First-principles data

## WVO$_{4}$ in Cmmm
PET-OMat-S (machine-learned potential) results
remark: doubtful: it relaxed to a cell whose proportions differ from the given one's by over 8%; without LO-TO splitting
highest optical phonon frequency at Γ: 823 cm⁻¹

## α-Ga$_{2}$O$_{3}$ in R-3c, -1.5% biaxial strain in the (11-20) plane, other dimensions held
GGA-PBE results
mean in-plane stress σ$_{∥}$ (positive = tensile): -7.235 GPa

## Ag$_{2}$InSn in Cmmm, -1% biaxial strain in the (010) plane
r²SCAN results
volume: 21 Å^3/atom

## Li$_{4}$BaN$_{2}$ in I4$_{1}$/amd, +0.5% biaxial strain in the (110) plane
GGA-PBEsol results
remark: doubtful
m$_{h}$* (harmonic average over directions): 2.020 mₑ

## Ru, +2.25% biaxial strain in the (0001) plane
PET-MAD-S 1.6 (machine-learned potential) results
strain-induced change in total energy: 22.23 meV atom⁻¹
mean in-plane stress σ$_{∥}$ (positive = tensile): 11.31 GPa

## Rb$_{6}$BiAs in P4/mmm, at 6 GPa
PBE+D3 results
remark: doubtful
m$_{h}$* (harmonic average over directions): 0.739 mₑ

## SnGeSi2Te8 in P3
r²SCAN results
formation energy from the elements: 0.2 eV per atom

## WO3 in Pm-3m, -1.5% uniaxial strain along [001]
vdW-DF-cx results
volume: 14 Å^3/atom
measured: unstrained WO3 (P21/c): volume = 13.22 Å³/atom (diffraction)

## Sc$_{3}$InO$_{6}$ in R3, -3.6% uniaxial strain along [0001]
GGA-PBE results
strain-induced change in total energy: 9.352 meV atom⁻¹
uniaxial stress (tension positive): -6.448 GPa

## CdZn4SSe4 in Imm2, +3.6% shear strain between [001] and [100]
GGA-PBEsol results
electron band mass: 0.09 mₑ

## beta-HGaO$_{2}$
GW (G₀W₀@PBEsol) results
calculated E$_{g}$: 5.5 eV
measured: HGaO2 (Pnma): band gap = 5.27 eV (film)

## AuAg2Cu2In7 in P2, -1% biaxial strain in the (001) plane
GGA-PBEsol results
remark: doubtful
strain-induced change in total energy: 1.987 meV atom⁻¹

## SnHf$_{5}$N$_{8}$ in F-43m
GGA-PBE results
m$_{h}$* (harmonic average over directions): 0.580 mₑ

## SnHf2SiO8 in Immm
GGA-PBEsol results
volume: 11 Å^3/atom

## Cs$_{2}$ScInBr$_{6}$ in Fm-3m
PET-MAD-S 1.6 (machine-learned potential) results
volume: 38 Å^3/atom

## InAlPAs in Pm
PET-OMAD-S+D3(BJ) (machine-learned potential) results
volume: 23 Å^3/atom